With SevenNet-l3i5 (machine-learned potential), we obtain for m-ZrO2 (at 7.5 GPa) a volume per atom of 11.6 Å^3/atom. Experimentally, ZrO2 (P21/c) at ambient pressure has a volume of 11.72 Å³/atom (diffraction).